Calculations on CoNiV2Sb4 (space group No. 164) (+1.5% (0001) biaxial strain) with HSE06 (remark: doubtful: the average over energy may be far from the value at the Fermi level itself, and can even change the other way) yield a density of states within about 0.2 eV of the Fermi energy of 0.430 states/eV per atom.

With PBEsol, we obtain for Sb4N6Se (space group No. 58) (remark: doubtful: it relaxed to a cell whose proportions differ from the given one's by over 8%; without LO-TO splitting) an ω_max(Γ) of 827 1/cm.

Calculations on SrMgAg5 (space group No. 119) (-0.5% (001) biaxial strain) with PBEsol yield a density of states within about 0.2 eV of the Fermi energy of 0.398 states/eV per atom, a strain energy of 0.425 meV per atom and an average in-plane stress (σxx + σyy)/2 (tensile > 0) of -0.691 GPa.

Calculations on YbPd2Pt (space group No. 123) (-0.8% (001) biaxial strain) with LDA+SOC (remark: doubtful: the average over energy may be far from the value at the Fermi level itself, and can even change the other way) yield a density of states within about 0.2 eV of the Fermi energy of 4.400 states/eV per atom.

Calculations on Gd2Sn2O7 (space group No. 227) ([110]–[001] shear strain: +1.8%) with HSE06 yield a maximum spin magnetic moment on a single atom of 6.844 μB. In experiments on unstrained Gd2Sn2O7 (pyrochlore, Fd-3m), the ordered moment is 6 μB (for Gd, 0.1 K, powder neutron diffraction).

With HSE06, we obtain for Sc4Pd5In (space group No. 123) a mean atomic volume of 17.9 Å^3/atom.

With TM, we obtain for VPd6In (space group No. 123) (under an applied pressure of 2.5 GPa) a density of states within about 0.2 eV of the Fermi energy of 0.600 states/eV per atom, an electron spin polarization in an energy window around EF of 41.63 % and a maximum spin magnetic moment on a single atom of 0.902 μB.

With HSE06+D3, we obtain for Mg2CdBr6 (space group No. 12) a calculated bandgap energy of 4.64 eV.

With optB88-vdW, we obtain for HfRuGe (space group No. 62) (+1% (100) biaxial strain, out-of-plane dimension fixed) a density of states within about 0.4 eV of the Fermi energy of 0.433 states/eV per atom.

Calculations on Ni5CuSb2 (space group R3m) (R3m order with 75% unlike pairs) with r²SCAN yield a heat of formation of 0.00 eV atom⁻¹.

With r²SCAN, we obtain for SrCa2Ga4O9 (space group R32) a theoretical density of 5.260 g/cm³, an average nearest-neighbour interatomic distance of 2.046 Å, an a-axis length of 5.385 Å, a cell parameter along the c axis of 22.28 Å and an avg. NN distance at the Ga site (6 neighbors) of 2.014 Å.

With rev-vdW-DF2, we obtain for PbAt2 (space group P63mc) a hole effective mass mh* harmonically averaged over directions of 0.474 m₀.